Computed values

Crystal; Symmetry; System; observed; Functional; Bulk modulus K [GPa]
orthorhombic TiSiO4 (titanium orthosilicate); Cmmm; -; -; r2SCAN+D3(BJ); 275
cubic Ti3HfN4; Pm-3m; -; -; DFT-PBEsol; 291
cubic perovskite lead(II) titanate; -; started as Pmmm; PbTiO3 (P4mm): bulk modulus 81.56 GPa; DFT-PBE; 173
orthorhombic AlIn2N2As; Imm2; -; -; MACE-MPA-0 (machine-learned potential); 100
rhombohedral GaAlMg3O6; R3m; -; -; SevenNet-l3i5 (machine-learned potential); 150
wurtzite AlN; P63mc; -; bulk modulus 210 GPa (wurtzite, derived from measured elastic constants); DFT-r2SCAN; 211
B1 indium mononitride; -; -; bulk modulus 170 GPa; DFT-PBEsol; 182
rhombohedral Mo4W2TaAl; R-3m; -; -; PET-OMat-S (machine-learned potential); 230
Hf2TiVN4; P4mm; -; -; PET-OMat-S (machine-learned potential); 246
monoclinic Sn2In2Cu; C2/c; -; -; SevenNet-l3i5 (machine-learned potential); 49
tetragonal SnZrBa2O6; P4/mmm; -; -; DFT (LDA); 167
rhombohedral Al3GaCuMgO8; R3m; -; -; MACE-MPA-0 (machine-learned potential); 172
trigonal GaInSb2; P3m1; -; -; PET-OMAD-S (machine-learned potential); 44
orthorhombic TiWSi2; Pmc21; -; -; PET-OMat-S (machine-learned potential); 188
cubic Ge3As4; Fd-3m; -; -; DFT-PBE; 60
hexagonal TiSiC2; P-6m2; -; -; r2SCAN+rVV10; 167